In experiments on SrS (Fm-3m), the zone-centre TO phonon is 185 cm⁻¹. Calculations on NaCl-type SrS with r²SCAN+D3 (remark: without LO-TO splitting) yield a top zone-centre optical mode of 191 1/cm.

Calculations on CaMn2O4 [Pbcm] with SCAN yield a ΔHf of -2.52 eV/atom.

With r²SCAN, we obtain for cubic Laves phase Rh2La an energy required to separate the solid into free neutral atoms of 5.67 eV/atom.

Experimentally, B6P (R-3m) has a formation enthalpy of -129.7 kJ/mol, or -0.19204 eV/atom (298 K, from white phosphorus; uncertainty up to 25 kcal/mol; assumed Debye temperature used, vapour equilibrium). Calculations on B6P [R-3m] with rev-vdW-DF2 yield a ΔHf of -0.30 eV/atom.

With PBE0, we obtain for 1T-VSe2 a C33 of 2.5 GPa, a C44 of 1.9 GPa and a C66 of 43.7 GPa.

Calculations on orthorhombic ZnSiN2 [Pna21] with AM05 yield a cell volume per atom of 10.3 A^3/atom.

With revPBE, we obtain for alpha-KNO3 a calculated band gap Eg of 3.11 eV.

In the lab, CaCO3 (R-3c) shows a formation enthalpy of -1207.6 kJ/mol (298 K). With RPBE, we obtain for calcite CaCO3 a ΔHf of -2.15 eV/atom.

Calculations on ReB4 [P63/mmc] with vdW-DF-cx yield a compression modulus of 314 GPa.

In the lab, RuP4 (P-1) shows a = 4.713 Å (diffraction, on the paper's own axes). With r²SCAN+D3, we obtain for beta-RuP4 [P-1] a cell length a of 4.709 angstrom, a lattice parameter b of 7.136 angstrom, a unit-cell parameter c of 7.511 angstrom, an angle between the b and c axes of 111.10 degrees, a β of 90.37 degrees and a unit cell angle ∠(a, b) of 100.52 degrees.

Calculations on inverse spinel Fe2MgO4 [Imma] with PBE yield a calculated band gap Eg of 0.00 eV.

Measurements on BiVO4 (C2/c) find a bulk modulus of 150 GPa. Calculations on tetragonal zircon BiVO4 [I41/amd] with revTPSS yield a compression modulus of 117 GPa.

Calculations on TeCl4 [C2/c] with revPBE+D3 yield a cell length a of 16.799 angstrom, a lattice parameter b of 10.515 angstrom, a unit-cell parameter c of 14.994 angstrom and a β of 116.74 degrees.

As measured, PbTl4Te3 (I4/mcm) has a = 8.841 Å (tetragonal). With vdW-DF2, we obtain for PbTl4Te3 [I4/mcm] a cell length a of 9.356 angstrom and a unit-cell parameter c of 14.115 angstrom.

With r²SCAN0, we obtain for double perovskite TaYSr2O6 (remark: of the electrons alone, at long wavelengths) a refractive index of 1.92 and a birefringence Δn of 0.00824.

In the lab, GaAs (F-43m) shows a bulk modulus of 76.9 GPa. With PBEsol, we obtain for GaAs a compression modulus of 69 GPa.

Experimentally, FeLuO3 (Pnma) has a volume of 10.94 Å³/atom (diffraction). Calculations on o-FeLuO3 with PBE yield a cell volume per atom of 11.1 A^3/atom.

With PBE0, we obtain for MnBi2Te4 [R-3m] a ΔHf of -0.39 eV/atom.

Calculations on AgSbO3 [Fd-3m] with HSEsol yield a ΔHf of -1.07 eV/atom.

Calculations on In2EuAs2 [P63/mmc] with r²SCAN+D4 yield a spin magnetic moment μS on the europium atom of 6.86 Bohr magnetons.

Measurements on Mn2O3 (Pbca) find a = 9.405, b = 9.423, c = 9.416 Å (diffraction, on the paper's own axes). With BLYP, we obtain for Mn2O3 [Pbca] a cell length a of 9.596 angstrom, a lattice parameter b of 9.616 angstrom and a unit-cell parameter c of 9.491 angstrom.

In the lab, Co3O4 (Fd-3m) shows a shear modulus of 83.7 GPa (polycrystal, 295 K, resonant ultrasound spectroscopy), a Young's modulus of 219 GPa (polycrystal, 295 K, resonant ultrasound spectroscopy) and a Poisson's ratio of 0.308 (polycrystal, 295 K, resonant ultrasound spectroscopy). With revPBE+D3, we obtain for Co3O4 [Fd-3m] (remark: D3 may have made this false) an aggregate shear modulus of 80.4 GPa, an E_iso of 214 GPa, an aggregate Poisson's ratio of 0.330, a C11 of 299 GPa, a C12 of 165 GPa and a C13 of 165 GPa.

Measurements on Y (P63/mmc) find a longitudinal speed of sound of 4280 m/s (α), a transverse speed of sound of 2420 m/s (α) and a Debye temperature of 256 K (low temperature). Calculations on hcp Y with RPBE yield a compressional wave velocity vp of 4.10 km s⁻¹, a S-wave velocity VS of 2.42 km s⁻¹ and a Debye temperature TD of 246 K.

With PBE0, we obtain for Ca3Ga3TaSi2O14 [P321] a compression modulus of 109 GPa.